{"compound": "WGeSi", "system": "(100) film, about 8 Å thick, with Pt for the outermost Ge", "method": "DFT-PBEsol", "work function Φ [eV]": 4.93}
{"compound": "monoclinic Pb6 S1 Se2 Te3(010)", "space_group": "C2/m", "system": "6.6 Å thick layer", "method": "DFT-PBEsol", "work function Φ [eV]": 4.43}
{"compound": "Mo", "space_group": "Im-3m", "system": "(111) surface, 4.5 Å film", "observed": "work function = 4.36 eV (bcc, single crystal, (111) face)", "method": "BLYP", "work function Φ [eV]": 3.14}
{"compound": "trigonal C1 Mo1 Ti1(11-20)", "space_group": "P3m1", "system": "4.5 Å thick layer", "method": "DFT-PBE", "work function Φ [eV]": 3.53}
{"compound": "monoclinic Ga1 S2 Se1 Ti2(100)", "space_group": "C2", "system": "7.1 Å thick layer", "method": "DFT-PBEsol", "work function Φ [eV]": 3.85}
{"compound": "orthorhombic Pt1 Sn4(001)", "space_group": "Ccce", "system": "9.6 Å thick layer", "observed": "Pt1 Sn4 (orthorhombic Pt1 Sn4, Ccce): work function = 4.7 eV (film, (010) face, photoemission secondary electron cut-off)", "method": "DFT-PBE", "work function Φ [eV]": 4.42}
{"compound": "anti-NiAs-type niobium mononitride(10-10)", "system": "5.2 Å thick layer", "observed": "NbN (phase not stated): work function = 3.92 eV", "method": "DFT-PBE", "work function Φ [eV]": 3.52}
{"compound": "2H-vanadium(IV) sulfide", "space_group": "P6_3/mmc", "system": "2D form, 1L nanosheet", "method": "rev-vdW-DF2", "work function Φ [eV]": 6.13}